Computed values

Na1 P2 (space group C2/m, monoclinic)
functional: r2SCAN's bands fitted to HSE06's (with spin-orbit coupling)
SOC-included HSE06 gap of the input bands: 1.41 eV

As1 Fe1 S1 (space group P2₁/c, monoclinic)
functional: DFT (r2SCAN)
cell volume per atom: 14.2 Å^3/atom
experiment: volume = 14.62 Å³/atom (diffraction)

Al2 P1 Sb1 (space group I4̄2d, tetragonal)
functional: AMSET without the carriers' screening of phonons (r2SCAN's bands fitted to HSE06's, with spin-orbit coupling)
p-type carrier mobility at 900 K computed with AMSET: 27 cm²/Vs
AMSET power factor S²σ at optimal hole doping at 900 K: 39.7 μW/(cm K²)
S (AMSET, p = 10¹⁹ cm⁻³, T = 900 K): 491 uV/K
peak p-type ZT at 900 K with an assumed lattice thermal conductivity: 1.53
hole mobility μh at 900 K along the second-highest-mobility axis (AMSET): 25 cm²/Vs
1/τ_POP (holes, pure crystal, 900 K): 68.2 per ps

Hf3 P1 Se3 (space group Pm3̄m, cubic)
functional: Meep, on r2SCAN+rVV10
polarization extinction ratio (PER) of the wire grid at 193 nm: 27.6 dB
pass-axis transmittance of the wire grid at 193 nm: 28 %

CaSn(BO3)2 (space group R-3)
functional: hybrid DFT (HSE06)
remark: without LO-TO splitting
ω_max(Γ): 1261 1/cm

Cu1 Rb2 Se4 Ta1 (space group Fddd, orthorhombic)
functional: DFT (r2SCAN)
G: 9 GPa
E: 23 GPa

Ba4 La1 O5 (space group I4, tetragonal), (101)-oriented surface
functional: DFT (r2SCAN)
surface energy γ: 0.50 J/m^2

As1 Te1 Y2 (space group R3̄m, rhombohedral)
functional: r2SCAN, for the best-conducting or the mean polarisation
remark: above a zero of ε1 at 1.54 eV that is too damped to count
lowest plasmon energy for the electric field along the most conductive direction or averaged over directions: 16.08 eV

sillenite Bi₁₂TiO₂₀
functional: DFT (r2SCAN)
net magnetic moment μ: 0.00 Bohr magnetons per atom

Ru2 Te2 Y7 (space group Imm2, orthorhombic)
functional: hybrid DFT (HSE06)
ΔHf: -0.80 eV per atom

Cs1 Nd1 Te3 Zn1 (space group Cmcm, orthorhombic)
functional: DFT (r2SCAN)
remark: 4f levels left out
computed minimum direct band gap: 1.74 eV

Ca1 O9 Zr4 (space group C2/m, monoclinic)
functional: DFT (r2SCAN)
ρ_calc: 5.24 g/cm³
formation energy with respect to competing phases: 102 meV/atom
cohesive energy of the solid: 7.19 eV per atom

N3 V1 Zn2 (space group Cmc2₁, orthorhombic)
functional: Boltzmann equation in r2SCAN
Wigner coherence term as a fraction of the total lattice thermal conductivity at 300 K (r2SCAN, Boltzmann transport): 0.67 %
ratio of maximum to minimum directional lattice thermal conductivity at 300 K from the Boltzmann transport equation with the r2SCAN functional: 1.06
r2SCAN BTE phonon thermal conductivity κph in the direction of poorest heat conduction at 300 K: 27.00 W/(m·K)
mean phonon Γ/ω at 300 K (r2SCAN BTE): 1.28 %
directionally averaged lattice thermal conductivity κL at 300 K from the r2SCAN phonon BTE: 27.60 W/(m·K)
r²SCAN κl,avg at T = 300 K and grain size d = 50 nm: 6.7 W/(m·K)

Ca2 N8 Si5 (space group Cc, monoclinic)
functional: hybrid DFT (HSE06)
cell volume per atom: 12.0 Å^3/atom

La2 Pd1 Se3 (space group Pnma, orthorhombic)
functional: r2SCAN+rVV10
G: 23 GPa
E: 63 GPa

Mn3 Ta5 (space group P4/mmm, tetragonal), (112)-oriented surface, treated as non-magnetic
functional: DFT (r2SCAN)
WF: 3.82 eV

Ag1 Ho1 S2 (space group P4₃2₁2, tetragonal)
functional: r2SCANh
remark: without LO-TO splitting
ω_max(Γ): 337 1/cm

Ta3 Te2 (space group I4/mmm, tetragonal)
functional: r2SCAN+D4
G: 30 GPa
E: 78 GPa

S3 Se1 Zn4 (space group R3m, rhombohedral)
functional: DD-r2SCANH with spin-orbit coupling
excess of the smallest direct bandgap over the fundamental bandgap at the DD-r2SCANH level: 0.00 eV

As3 Ba3 Nb1 O1 (space group Pnma, orthorhombic)
functional: strained cells' levels (r2SCAN, without spin-orbit coupling)
hole deformation potential Ξh: 2.1 eV

Sc5SbTe4 (space group I4/m), gap: HSE06, wavelength: 277, period: 76, width: 23, height: 114
functional: r2SCAN+rVV10, with independent particles
real part of the film's complex refractive index at 277 nm: 2.49
film extinction coefficient at 277 nm: 1.90

matlockite-type BiOCl
functional: r2SCAN+rVV10
lattice thermal conductivity along the most conductive direction at 300 K (BTE, r2SCAN): 5.30 W/(m·K)

rhombohedral Al₄C₃
functional: hybrid DFT (HSE06)
computed band-gap energy: 2.13 eV
experiment: band gap = 3.0 eV (approximate value)

B1 S4 Sc5 (space group I4/m, tetragonal)
functional: DFT (r2SCAN)
signed spin polarisation of the current (majority +, minority −): 0.00 %
minimum plasma frequency over all directions: 3.90 eV
intraband plasma frequency maximised over crystal directions: 4.49 eV
resistivity scaling figure of merit ρ0 × λ: 18.0 10⁻¹⁶ Ω m²
best-axis ρλ product: 15.4 10⁻¹⁶ Ω m²
resistivity scaling figure of merit ρ0 × λ (worst axis): 19.6 10⁻¹⁶ Ω m²